- trigonal C₄Si₃Ti (P3m1): r²SCAN cell volume per atom 11.0 Å3/atom
- tetragonal AlN (P4₂/mnm), at 12 GPa: OFR2 cell volume per atom 10.3 Å3/atom [experiment: AlN (P63mc) at ambient pressure: volume 10.43 Å³/atom (diffraction)]
- Heusler NbCo2Al (Fm-3m), +0.8% biaxial strain in the (001) plane: HSE06 cell volume per atom 13.3 Å3/atom
- rhombohedral IrLiSe₂ (R3̄m): PET-OMAD-S (machine-learned potential) cell volume per atom 18.0 Å3/atom
- rhombohedral Cl₃GeNa (R3c), +2.25% biaxial strain in the (0001) plane: r²SCAN cell volume per atom 30.6 Å3/atom
- tetragonal Au₂SnSrZn (I4̄m2): r²SCAN+SOC cell volume per atom 23.1 Å3/atom
- tetragonal AgGaMg₂Te₄ (I4̄2m), +3% uniaxial strain along [001]: PET-OMAD-S (machine-learned potential) cell volume per atom 31.9 Å3/atom
- monoclinic Ca₄I₂STe (P2/m): r²SCAN cell volume per atom 30.1 Å3/atom
- orthorhombic AgAsK₂ (Cmcm): PBEsol cell volume per atom 28.9 Å3/atom [experiment: AgAsK2 (C2221): volume 29.86 Å³/atom (diffraction)]
- tetragonal CoRhTa₂ (P4/mmm): r²SCAN cell volume per atom 14.7 Å3/atom
- tetragonal AsGeNb (P4/nmm): PBEsol cell volume per atom 16.6 Å3/atom
- ZrSn2S4Se2 (P3m1), -1.5% uniaxial strain along [11-20]: r²SCAN+D3(BJ) cell volume per atom 23.7 Å3/atom